Computed values

O3Pb2Rb2 (P42/nnm) / r2SCAN+rVV10 / crystal density: 6.33 g/cm³ / energy above the convex hull of competing phases: 16 meV atom⁻¹ / cohesive energy: 3.76 eV/atom
FeLi3P2 (Pn-3m) / DFT (r2SCAN) / ΔH_f: -0.54 eV/atom
tetragonal YOCl (P4/nmm) / the RPA on the volume (on PBE's orbitals) / V_0 (RPA): 16.54 Å³ per atom [experiment: volume 16.75 Å³/atom (diffraction)]
LiN6Na2O2Sc (C2/m), compare: mixture / LDA against the same mixture / LDA energy relative to the mixture of competing phases: 12 meV atom⁻¹
NaNiInF6 (P312) / r2SCAN+U / theoretical lowest direct bandgap: 4.78 eV
CsTlCl2 (Imma) / hybrid DFT (HSE06) / theoretical lowest direct bandgap: 3.49 eV
BeC4K2 (I-42d) / hybrid DFT (HSE06) / theoretical lowest direct bandgap: 4.80 eV
CrFO4S (C2/c) / r2SCAN+U / V/N: 11.8 Å³ per atom
F4Na2V (Cmmm) / DFT (r2SCAN) / crystal density: 2.95 g/cm³ / energy above the convex hull of competing phases: 29 meV atom⁻¹ / cohesive energy: 4.46 eV/atom
LaY3P4 (R-3m) / r2SCAN+rVV10 / V/N: 23.9 Å³ per atom
ClF3Sn (P4/nmm) / r2SCAN+rVV10 / net magnetic moment μ: 0.00 Bohr magnetons per atom
Ba2ClCuO2 (R-3m) / DFT (PBE) / V/N: 25.5 Å³ per atom [experiment: volume 24.99 Å³/atom (diffraction)]
BaCuScSe3 (Cmcm) / hybrid DFT (HSE06) / theoretical lowest direct bandgap: 1.77 eV / crystal density: 5.53 g/cm³ / energy above the convex hull of competing phases: -45 meV atom⁻¹
La2MoO6 (P31m) / DFT (r2SCAN) / V/N: 17.2 Å³ per atom [experiment: La2MoO6 (I-42m): volume 14.85 Å³/atom (diffraction)]
F4HgRb2 (I4/mmm) / DFT (r2SCAN) / ΔH_f: -2.38 eV/atom
BIrZr (Pnma) / DFT (PBE) / crystal density: 11.79 g/cm³ / energy above the convex hull of competing phases: 165 meV atom⁻¹ / cohesive energy: 7.35 eV/atom / electronic density of states at the Fermi level N(E_F): 0.44 per eV per atom
Cr5O8 (P-1) / DFT (r2SCAN) / V/N: 9.7 Å³ per atom
MgTlY (P63mc) / DFT (r2SCAN) / ΔH_f: -0.40 eV/atom
CoMnS2 (Pmc21) / r2SCAN+rVV10 / crystal density: 3.82 g/cm³ / energy above the convex hull of competing phases: 24 meV atom⁻¹ / cohesive energy: 4.43 eV/atom
Ga2(NH2)F5 (C2) / r2SCAN+rVV10 / ΔH_f: -2.14 eV/atom
CaMgMnN2 (P-3m1) / DFT (r2SCAN) / V/N: 12.9 Å³ per atom
Br2Hg3Te2 (I213) / HSE06+D3 / theoretical lowest direct bandgap: 2.65 eV / crystal density: 7.89 g/cm³ / energy above the convex hull of competing phases: -51 meV atom⁻¹ [experiment: band gap 2.7 eV (cubic), density 7.59 g/cm³ (cubic, calculated from X-ray cell)]
WBI2Cl4 (Pmm2) / r2SCAN+D4 / maximum on-site magnetic moment: 1.32 μ_B / saturation magnetization: 0.00 T / energy change from FM to the most stable non-FM ordering: -78 meV per magnetic atom
FeO2Rb (Ima2) / r2SCAN+U / crystal density: 4.22 g/cm³ / energy above the convex hull of competing phases: 11 meV atom⁻¹
TaCuGa (Cmcm) / DFT (PBE) / V/N: 14.6 Å³ per atom
Mo2Ni3Si (R-3m) / DFT (r2SCAN) / ΔH_f: -0.35 eV/atom
AlO9P3 (R-3) / DD-r2SCANH / excess of the smallest direct bandgap over the fundamental bandgap at the DD-r2SCANH level: 0.00 eV
Ca2F5Li (C2/c) / DFT (PBE) / V/N: 12.2 Å³ per atom
LiNa5Sb2 (Pmmn) / DFT (r2SCAN) / theoretical bandgap: 1.07 eV
Cr2Si2Tb (I4/mmm) / DFT (PBE) / ΔH_f: -0.48 eV/atom
IrLi3O4 (P-1) / DFT (PBE) / maximum on-site magnetic moment: 0.29 μ_B / saturation magnetization: 0.00 T / magnitude of the spin polarization at the Fermi level: 0.0 % / energy change from FM to the most stable non-FM ordering: -7.4 meV per magnetic atom
AlBr2LiSe (C2221), gap: HSE06, wavelength: 589, thickness: 500 / r2SCAN with independent particles and HSE06's gap, at 589 nm / refractive index n at 589 nm (below the direct band gap): 1.91 / birefringence Δn at 589 nm for a photon energy below the direct gap: 0.007